[PET-OMAD-S (machine-learned potential)] ZrCoSi (Pnma), +1.5% biaxial strain in the (100) plane: volume per atom = 14.6 Å³/atom
[vdW-DF2] NiSn₈ intermetallic (P6̄2m): volume per atom = 31.2 Å³/atom
[rigid-ion Morse (force field)] LiNbO3-type MgTiO₃, -1% equibiaxial strain in (0001): volume per atom = 10.2 Å³/atom; vs measured: unstrained MgTiO3 (R-3): volume = 10.25 Å³/atom (diffraction)
[r2SCAN+D3(BJ)] C₅H₃At₂N (Fmm2): volume per atom = 16.7 Å³/atom
[r2SCAN] Pt₂Ni₃CuAl₆ intermetallic (Amm2): volume per atom = 12.8 Å³/atom
[r2SCAN] B1 ZrN: volume per atom = 12.1 Å³/atom; vs measured: volume = 11.99 Å³/atom (diffraction)
[MACE-MPA-0 (machine-learned potential)] lead oxide (PbO₂) (I4₁/amd), +2% equibiaxial strain in (100): volume per atom = 17.1 Å³/atom; vs measured: unstrained PbO2 (P42/mnm): volume = 13.88 Å³/atom (diffraction)
[rVV10] C6H4ClN3 (P-1), at 1.5 GPa: volume per atom = 9.7 Å³/atom; vs measured: C6H4ClN3 (P-1) at ambient pressure: volume = 10.63 Å³/atom (100 K, diffraction)
[MACE-MPA-0+D3(BJ) (machine-learned potential)] AuCl3 (P21/c), +2% biaxial strain in the (001) plane: volume per atom = 27.3 Å³/atom; vs measured: unstrained AuCl3 (P21/c): volume = 26.81 Å³/atom (diffraction)
[rev-vdW-DF2] Zn2In2S2Se3 (P-3m1): volume per atom = 23.7 Å³/atom
[SevenNet-l3i5 (machine-learned potential)] Na₃SbF₆ (R3): volume per atom = 15.4 Å³/atom
[r2SCAN] strontium calcium zinc phosphide (SrCaZnP₂) (Cmc2₁): volume per atom = 23.4 Å³/atom
[MS0] Nb₃Co₄Al intermetallic (P4/mmm): volume per atom = 13.2 Å³/atom
[PBEsol] Cu2Ag7 (P-31m), at 12 GPa: volume per atom = 14.4 Å³/atom
[PET-OMAD-S (machine-learned potential)] Ge₄Sn₂S₃Te₃ (P3m1): volume per atom = 24.0 Å³/atom
[PBEsol] platinum gold fluoride (PtAuF₄) (C2/m): volume per atom = 15.7 Å³/atom